Simulation summary

indium(III) sulfide (In2S3) (R-3c, #167); a learned potential, on a structure that the potential relaxed and DFT didn't; MLIP-relaxed volume (no DFT relaxation): 21.60 Å³ per atom; ΔEf with both energy and relaxation from an ML potential instead of DFT: -0.734 eV atom⁻¹; energy relative to competing phases from a machine-learning potential, on a geometry optimized with the potential but not with DFT: 17 meV/atom [measured: volume = 21.83 Å³/atom (diffraction); In2S3 (I41/amd): formation enthalpy = -356 kJ/mol]
YC18F4 (P-62m, #189); a learned potential, on a structure that the potential relaxed and DFT didn't; MLIP-relaxed volume (no DFT relaxation): 10.42 Å³ per atom; ΔEf with both energy and relaxation from an ML potential instead of DFT: -0.747 eV atom⁻¹; energy relative to competing phases from a machine-learning potential, on a geometry optimized with the potential but not with DFT: 143 meV/atom
CuBP4 (P41, #76); a learned potential, on a structure that the potential relaxed and DFT didn't; MLIP-relaxed volume (no DFT relaxation): 15.36 Å³ per atom; ΔEf with both energy and relaxation from an ML potential instead of DFT: -0.122 eV atom⁻¹; energy relative to competing phases from a machine-learning potential, on a geometry optimized with the potential but not with DFT: 135 meV/atom
Lu2IrB2 (P4/mbm); a learned potential, on a structure that the potential relaxed and DFT didn't; MLIP-relaxed volume (no DFT relaxation): 14.10 Å³ per atom; ΔEf with both energy and relaxation from an ML potential instead of DFT: -0.672 eV atom⁻¹; energy relative to competing phases from a machine-learning potential, on a geometry optimized with the potential but not with DFT: 168 meV/atom
Cu3ZnO4 (P4/m, #83); a learned potential, on a structure that the potential relaxed and DFT didn't; MLIP-relaxed volume (no DFT relaxation): 10.36 Å³ per atom; ΔEf with both energy and relaxation from an ML potential instead of DFT: -0.854 eV atom⁻¹; energy relative to competing phases from a machine-learning potential, on a geometry optimized with the potential but not with DFT: 169 meV/atom
LaInSe (P4/nmm, #129); a learned potential, on a structure that the potential relaxed and DFT didn't; MLIP-relaxed volume (no DFT relaxation): 27.88 Å³ per atom; ΔEf with both energy and relaxation from an ML potential instead of DFT: -1.404 eV atom⁻¹; energy relative to competing phases from a machine-learning potential, on a geometry optimized with the potential but not with DFT: 145 meV/atom
Ca2MgZn4ON4 (P63/mmc); a learned potential, on a structure that the potential relaxed and DFT didn't; MLIP-relaxed volume (no DFT relaxation): 12.26 Å³ per atom; ΔEf with both energy and relaxation from an ML potential instead of DFT: -0.879 eV atom⁻¹; energy relative to competing phases from a machine-learning potential, on a geometry optimized with the potential but not with DFT: 64 meV/atom
AgSc5Se8 (F-43m, #216); a learned potential, on a structure that the potential relaxed and DFT didn't; MLIP-relaxed volume (no DFT relaxation): 24.81 Å³ per atom; ΔEf with both energy and relaxation from an ML potential instead of DFT: -1.701 eV atom⁻¹; energy relative to competing phases from a machine-learning potential, on a geometry optimized with the potential but not with DFT: 58 meV/atom
TiAsTe (P4/nmm, #129); a learned potential, on a structure that the potential relaxed and DFT didn't; MLIP-relaxed volume (no DFT relaxation): 21.20 Å³ per atom; ΔEf with both energy and relaxation from an ML potential instead of DFT: -0.662 eV atom⁻¹; energy relative to competing phases from a machine-learning potential, on a geometry optimized with the potential but not with DFT: 115 meV/atom [measured: TiAsTe (Immm): volume = 20.00 Å³/atom (153 K, diffraction)]
bismuth dioxide (BiO2) (F-43m, #216); a learned potential, on a structure that the potential relaxed and DFT didn't; MLIP-relaxed volume (no DFT relaxation): 13.87 Å³ per atom; ΔEf with both energy and relaxation from an ML potential instead of DFT: -0.914 eV atom⁻¹; energy relative to competing phases from a machine-learning potential, on a geometry optimized with the potential but not with DFT: 108 meV/atom [measured: BiO2 (P21/m): volume = 23.80 Å³/atom (298 K, diffraction)]
Hf6Te2S (P-3m1, #164); a learned potential, on a structure that the potential relaxed and DFT didn't; MLIP-relaxed volume (no DFT relaxation): 21.94 Å³ per atom; ΔEf with both energy and relaxation from an ML potential instead of DFT: -0.700 eV atom⁻¹; energy relative to competing phases from a machine-learning potential, on a geometry optimized with the potential but not with DFT: 116 meV/atom
iron diboride (FeB2) (Pmmn, #59); a learned potential, on a structure that the potential relaxed and DFT didn't; MLIP-relaxed volume (no DFT relaxation): 7.66 Å³ per atom; ΔEf with both energy and relaxation from an ML potential instead of DFT: -0.143 eV atom⁻¹; energy relative to competing phases from a machine-learning potential, on a geometry optimized with the potential but not with DFT: 50 meV/atom [measured: FeB2 (P6/mmm): volume = 8.12 Å³/atom (diffraction)]
Na4Bi2O (P2/m, #10); a learned potential, on a structure that the potential relaxed and DFT didn't; MLIP-relaxed volume (no DFT relaxation): 22.55 Å³ per atom; ΔEf with both energy and relaxation from an ML potential instead of DFT: -0.798 eV atom⁻¹; energy relative to competing phases from a machine-learning potential, on a geometry optimized with the potential but not with DFT: 29 meV/atom
Ca3TiN3 (P63/m, #176); a learned potential, on a structure that the potential relaxed and DFT didn't; MLIP-relaxed volume (no DFT relaxation): 17.07 Å³ per atom; ΔEf with both energy and relaxation from an ML potential instead of DFT: -1.054 eV atom⁻¹; energy relative to competing phases from a machine-learning potential, on a geometry optimized with the potential but not with DFT: 158 meV/atom
FeSb3F18 (P-3c1, #165); a learned potential, on a structure that the potential relaxed and DFT didn't; MLIP-relaxed volume (no DFT relaxation): 13.23 Å³ per atom; ΔEf with both energy and relaxation from an ML potential instead of DFT: -2.394 eV atom⁻¹; energy relative to competing phases from a machine-learning potential, on a geometry optimized with the potential but not with DFT: -14 meV/atom
FeBe3B2 (P-4m2); a learned potential, on a structure that the potential relaxed and DFT didn't; MLIP-relaxed volume (no DFT relaxation): 8.35 Å³ per atom; ΔEf with both energy and relaxation from an ML potential instead of DFT: 0.033 eV atom⁻¹; energy relative to competing phases from a machine-learning potential, on a geometry optimized with the potential but not with DFT: 196 meV/atom
LiMgIn (Cmcm, #63); a learned potential, on a structure that the potential relaxed and DFT didn't; MLIP-relaxed volume (no DFT relaxation): 20.40 Å³ per atom; ΔEf with both energy and relaxation from an ML potential instead of DFT: -0.212 eV atom⁻¹; energy relative to competing phases from a machine-learning potential, on a geometry optimized with the potential but not with DFT: 31 meV/atom
KNaSnSi3As6 (C2/c); a learned potential, on a structure that the potential relaxed and DFT didn't; MLIP-relaxed volume (no DFT relaxation): 25.44 Å³ per atom; ΔEf with both energy and relaxation from an ML potential instead of DFT: -0.262 eV atom⁻¹; energy relative to competing phases from a machine-learning potential, on a geometry optimized with the potential but not with DFT: 17 meV/atom
FeBe2AlB2 (Imm2, #44); a learned potential, on a structure that the potential relaxed and DFT didn't; MLIP-relaxed volume (no DFT relaxation): 7.82 Å³ per atom; ΔEf with both energy and relaxation from an ML potential instead of DFT: -0.074 eV atom⁻¹; energy relative to competing phases from a machine-learning potential, on a geometry optimized with the potential but not with DFT: 130 meV/atom
Zn2In (P63/mmc, #194); a learned potential, on a structure that the potential relaxed and DFT didn't; MLIP-relaxed volume (no DFT relaxation): 18.47 Å³ per atom; ΔEf with both energy and relaxation from an ML potential instead of DFT: 0.052 eV atom⁻¹; energy relative to competing phases from a machine-learning potential, on a geometry optimized with the potential but not with DFT: 52 meV/atom
HoMgRuH6 (F-43m); a learned potential, on a structure that the potential relaxed and DFT didn't; MLIP-relaxed volume (no DFT relaxation): 8.73 Å³ per atom; ΔEf with both energy and relaxation from an ML potential instead of DFT: -0.437 eV atom⁻¹; energy relative to competing phases from a machine-learning potential, on a geometry optimized with the potential but not with DFT: 41 meV/atom
Ca3AuH3 (Cmcm); a learned potential, on a structure that the potential relaxed and DFT didn't; MLIP-relaxed volume (no DFT relaxation): 18.11 Å³ per atom; ΔEf with both energy and relaxation from an ML potential instead of DFT: -0.397 eV atom⁻¹; energy relative to competing phases from a machine-learning potential, on a geometry optimized with the potential but not with DFT: 238 meV/atom
selenium dioxide (SeO2) (P212121, #19); a learned potential, on a structure that the potential relaxed and DFT didn't; MLIP-relaxed volume (no DFT relaxation): 14.35 Å³ per atom; ΔEf with both energy and relaxation from an ML potential instead of DFT: -0.778 eV atom⁻¹; energy relative to competing phases from a machine-learning potential, on a geometry optimized with the potential but not with DFT: 18 meV/atom [measured: SeO2 (P42/mbc): volume = 14.65 Å³/atom (173 K, diffraction), formation enthalpy = -56.33 kcal/mol (298 K)]
LiNbIrTl (F-43m, #216); a learned potential, on a structure that the potential relaxed and DFT didn't; MLIP-relaxed volume (no DFT relaxation): 15.93 Å³ per atom; ΔEf with both energy and relaxation from an ML potential instead of DFT: -0.247 eV atom⁻¹; energy relative to competing phases from a machine-learning potential, on a geometry optimized with the potential but not with DFT: 187 meV/atom